Simulation summary

formula & space group & case & functional & cell volume per atom [Å³ per atom] & experiment \\
\hline
zinc-blende gallium mononitride & F-43m & uniaxial [110] strain of +1.6% & PET-OMat-S+D3(BJ) (machine-learned potential) & 12 & unstrained GaN (P63mc): volume 11.52 Å³/atom (diffraction) \\
TiZrSe2S2 & P2/m & - & rev-vdW-DF2 & 22 & - \\
Sc8AsPBi6 & Immm & - & DFT (r2SCAN) & 25 & - \\
Ruddlesden–Popper V2Sr3O7 & I4/mmm & uniaxial [100] strain of +1.2% & CHGNet 0.3.0 (machine-learned potential) & 13 & - \\
AlHg7 & Fm-3m & - & mBEEF & 25 & - \\
TeO2 (tellurium(IV) oxide) & Ima2 & - & HSE06+D3 & 17 & TeO2 (P41212): volume 14.70 Å³/atom (diffraction) \\
W5V3 & Im-3m & - & DFT (PBEsol) & 15 & - \\
ScTlTe2O8 & P-3m1 & - & MACE-MPA-0 (machine-learned potential) & 19 & - \\
Fe2NbBa3S9 & P-3m1 & under 0.5 GPa pressure & hybrid DFT (HSE06) & 22 & - \\
CsCl-type ZnLu & - & biaxially strained by -0.8% in the (001) plane & CHGNet 0.3.0 (machine-learned potential) & 21 & unstrained ZnLu (Pm-3m): volume 21.27 Å³/atom (diffraction) \\
double perovskite NbLaCa2O6 & - & - & DFT (r2SCAN) & 14 & - \\
MgK4AsP & R3m & - & DFT (PBEsol) & 37 & - \\
SnCdAsP & C2 & - & DFT (PBEsol) & 26 & - \\
CFN & Imm2 & under 1 GPa pressure & SevenNet-0+D3(BJ) (machine-learned potential) & 14 & - \\
GaIr4Ca2Si3 & P-4m2 & - & DFT (PBEsol) & 17 & - \\
ZrS2 (zirconium disulphide) & R-3m & - & r2SCAN+rVV10 & 25 & - \\